First-principles data

Formula & Space group & Case & Theory & Computed minimum direct band gap [eV] & lab value \\
\hline
ordered Ga0.5Al0.5BN2 & No. 38 & -0.8% equibiaxial strain in (001) & PBEsol+D3 & 3.168 & - \\
VCu3O3Te & No. 160 & - & MS-B86bl & 1.721 & - \\
Bi2OS2 & No. 129 & - & r2SCAN+D3(BJ) & 1.100 & optical gap 0.99 eV (from a Tauc plot that assumes a direct transition, at an unstated temperature, by diffuse reflectance, on a powder) \\
Bi2Sn2STe4 & No. 160 & - & HSE06 hybrid DFT & 0.627 & - \\
Pt2CsSe3 & No. 166 & - & r2SCAN meta-GGA & 1.255 & - \\
ordered AlTe0.75Se0.25At & No. 1 & - & HSE06+D3 & 2.041 & - \\
B6N2P2SbAs & No. 1 & - & HSE06 hybrid DFT & 1.601 & - \\
ordered Ga0.25Al0.75P0.5As0.5 & No. 38 & - & revM06 & 3.454 & - \\